{"compound": "Li2RhGa", "space_group": "F-43m", "system": "(110) surface, 4.2 Å film", "method": "r2SCAN", "work function Φ [eV]": 3.4}
{"compound": "Al3In5P2Sb6", "space_group": "No. 6", "method": "PBEsol", "cell volume per atom [A^3/atom]": 30}
{"compound": "ordered NiGe0.5Si0.5", "system": "(001)-oriented slab, about 12 Å thick (on the ordered crystal's own axes), with Sn for the outermost Ge", "method": "PBEsol", "DOS within ~0.2 eV of E_F [states/eV per atom]": 0.426}
{"compound": "Zr3O", "space_group": "R-3c", "system": "neutral Zr vacancy, 32-atom cell", "method": "PBE", "average outward movement of the atoms coordinating the defect site [Å]": 0.056, "displacement d_max of the most displaced host atom [Å]": 0.080}
{"compound": "hexagonal close-packed Ir", "system": "(0001) facet, 11.1 Å film", "method": "r2SCAN", "work function Φ [eV]": 5.6, "experimental value": "Ir (phase not stated): work function = 5.4 eV (value at 0 K, vacuum thermionic emission)"}
{"compound": "BiSbSe2Te", "space_group": "No. 160", "system": "two-dimensional crystal, 1 layer", "method": "RPBE+D3", "direction-averaged hole mass m_h (harmonic mean) [m_e]": 0.520}
{"compound": "NbTi5", "space_group": "No. 8", "system": "(010) facet, 5.7 Å film", "method": "PBE", "average nearest-neighbor distance [Å]": 2.703, "vertical distance between the film's topmost and bottommost nuclei [Å]": 4.354, "smallest interatomic separation [Å]": 2.622}
{"compound": "Sn2ZrHfS8", "space_group": "No. 21", "method": "PBEsol", "remark": "doubtful: the cell and its end members may not have kept one structure", "energy of mixing ΔE_mix (reference states: ZrSnS4 and HfSnS4, both in space group I-4m2) [meV per atom]": -0.253}
{"compound": "VInC2", "space_group": "No. 160", "method": "rSCAN", "average electron effective mass [m_e]": 0.70}
{"compound": "zinc blende AlSb", "system": "(110) facet, 17.4 Å film", "method": "LDA", "remark": "doubtful: it includes the strain energy of another functional's geometry", "γ_surf [J m⁻²]": 0.7}
{"compound": "TiC", "space_group": "P63/mmc", "method": "PBE", "cell volume per atom [A^3/atom]": 12, "experimental value": "TiC (Fm-3m): volume = 10.13 Å³/atom (diffraction)"}
{"compound": "hexagonal MoSi2", "system": "(0001) facet, 4.4 Å film", "method": "vdW-DF-C09", "work function Φ [eV]": 4.2, "experimental value": "MoSi2 (I4/mmm): work function = 4.5 eV (approximate mid-value of reported values)"}